First-principles data

* tetragonal TlGaTe2(101) surface (I4/mcm, #140), 10.5 Å slab: HSE06@PBE calculated energy gap 0.94 eV [experiment: bulk TlGaTe2 (I4/mcm): band gap = 0.84 eV (thermal gap from electrical transport)]
* orthorhombic Na2S(010) surface (Pnma, #62), 6.5 Å slab: PBEsol calculated energy gap 1.80 eV
* 1T-SnSe2 (P-3m1), sheet, 2 layers: HSE06@PBE calculated energy gap 1.33 eV [experiment: bulk SnSe2 (trigonal, P-3m1): band gap = 0.97 eV (indirect)]
* 3R-MoSSe (R3m, #160), 2D slab, N = 4 layers: HSE06 (remark: doubtful: the step to a band edge, which was taken from another method's bands, may not hold here) calculated energy gap 0.00 eV [experiment: MoSSe (Janus 1H monolayer, P3m1): optical gap = 1.75 eV (monolayer, 77 K, photoluminescence)]
* trigonal RuCoRh (P3m1, #156): PBEsol calculated energy gap 0.00 eV
* trigonal In2AlSbAs2(11-20) surface (P3m1, #156), 6.6 Å slab: HSE06 calculated energy gap 1.04 eV
* rhombohedral ordered Hf2.5Zr0.5N4 (R-3m, #166): PBEsol calculated energy gap 0.73 eV
* K5Ba2Sb3 (I4/mmm), (100) surface, 11.6 Å film: r2SCAN+D3(BJ)-ATM calculated energy gap 0.54 eV
* rutile MgF2 (P42/mnm), (110) surface, 13.1 Å film: LDA calculated energy gap 5.71 eV [experiment: bulk MgF2 (P42/mnm): band gap = 12.4 eV (reflectance)]
* monoclinic GaAl2BP4 (Pm, #6): PBE+D3(BJ) calculated energy gap 0.94 eV
* rhombohedral ordered Mg0.5Zn0.5Se (R3m, #160): PBEsol calculated energy gap 1.57 eV
* tetragonal SnSi2Ge3(100) surface (I-4m2, #119), hydrogen-terminated film, 4.1 Å thick: r2SCAN calculated energy gap 1.66 eV